DFT results

formula & space group & case & theory & volume [Å³ per atom] & experiment \\
\hline
wurtzite zinc selenide & - & - & DFT (PBEsol) & 22 & volume = 22.39 Å³/atom (diffraction) \\
PdNiGeSi & Pm & - & PET-OMat-S (machine-learned potential) & 14 & - \\
monoclinic Ga$_4$N$_2$AsP & P2$_1$, monoclinic & 2/2 SL & optB88-vdW & 17 & - \\
In2AlN3 & P3m1 & - & PET-OMAD-S+D3(BJ) (machine-learned potential) & 14 & - \\
orthorhombic CoPdNi$_2$Ge$_2$Si$_2$ & Pmm2, orthorhombic & 1/1 SL & r2SCAN meta-GGA & 13 & - \\
Hg2Zn2SeSTe2 & P3m1, trigonal & periodic 2/2 multilayer & Stillinger-Weber (force field) & 27 & - \\
fcc aluminum & - & - & EAM (force field) & 17 & volume = 16.60 Å³/atom (diffraction) \\
SnNi3 & Pmmn & - & DFT (PBEsol) & 12 & SnNi3 (Fm-3m): volume = 13.37 Å³/atom (diffraction) \\
Y3GaC & Pm-3m & - & DFT (PBEsol) & 22 & - \\
trigonal AlGaP$_2$ & P3m1, trigonal & 1/1 SL & PET-OMat-S (machine-learned potential) & 21 & - \\
CoNiSi4 & R-3m & - & MACE-MPA-0 (machine-learned potential) & 13 & - \\
orthorhombic InGaSb$_2$ & C222, orthorhombic & - & DFT (PBEsol) & 25 & - \\
hexagonal La$_2$Br$_3$Cl$_3$ & P-6, hexagonal & 3/3 SL & r2SCAN meta-GGA & 29 & - \\
monoclinic TaVNb$_2$C$_2$N$_2$ & Pm, monoclinic & 1/1 SL & DFT (PBEsol) & 10 & - \\
rock-salt hafnium nitride & Fm-3m, cubic & - & DFT (PBEsol) & 11 & volume = 11.53 Å³/atom (diffraction) \\
hexagonal tungsten sulfoselenide & P-6m2, hexagonal & 2/2 SL & PBE+D3(BJ) & 19 & - \\
Pt2NiPdGe2Si2 & Pm & 1 + 1 superlattice & MACE-MPA-0 (machine-learned potential) & 15 & - \\
orthorhombic ZrSnSi$_4$C$_2$Ge$_4$ & Pmm2, orthorhombic & 1/1 SL & SevenNet-0 (machine-learned potential) & 19 & - \\
CaMg2Bi2 & P-3m1 & - & DFT (PBE) & 31 & volume = 29.76 Å³/atom (diffraction) \\
hexagonal HfGe & P6$_3$/mmc, hexagonal & - & r2SCAN meta-GGA & 21 & - \\
trigonal ZnCdHg$_2$S$_2$Te$_2$ & P3m1, trigonal & 1/1 SL & PET-OMat-S (machine-learned potential) & 30 & - \\
hexagonal Ti$_4$Ta$_2$AlCrC$_4$ & P-6m2, hexagonal & 1/1 SL & PET-OMat-S (machine-learned potential) & 13 & - \\
Li2MgGeO4 & C2/m & - & DFT (PBEsol) & 9 & - \\
monoclinic Nb$_2$TiCN$_2$ & Pm, monoclinic & - & DFT (PBEsol) & 11 & - \\